Calculated properties

rock-salt aluminium nitride, at 15 GPa; PBEsol; volume: 7.9 Å³ per atom [experimental value: AlN (P63mc) at ambient pressure: volume = 10.43 Å³/atom (diffraction)]